Computed values

[MACE-MPA-0 (machine-learned potential)] AsB4NP2 in Cm, no. 8: elastic Debye temperature = 776.1 K
[SevenNet-l3i5 (machine-learned potential)] iron platinum in Fddd, no. 70: volume = 13.7 Å³ per atom [experiment: FePt (P4/mmm): volume = 13.70 Å³/atom (diffraction)]
[AM05] TiMoPt2Al4 in Pmmm: density of states within about 0.2 eV of the Fermi level = 0.718 states/eV per atom
[SevenNet-0 (machine-learned potential)] BeCaN4Si2 in I-4, no. 82: lowest optical phonon at the zone centre (negative if imaginary) = -128.2 cm⁻¹
[PET-OMAD-S (machine-learned potential)] SnGe5C2 in Cmm2: lowest optical phonon at the zone centre (negative if imaginary) = 96.81 cm⁻¹
[optB88-vdW] CrMoNi8 in P4/m, no. 83: calculated band gap = 0.00 eV
[SevenNet-l3i5+D3(BJ) (machine-learned potential)] BeCdHg3S5 in R3m, no. 160: lowest optical phonon at the zone centre (negative if imaginary) = 13.61 cm⁻¹
[SG4] CdGa2Zr in P4/mmm, no. 123, pressurized to 1.5 GPa: volume = 17.6 Å³ per atom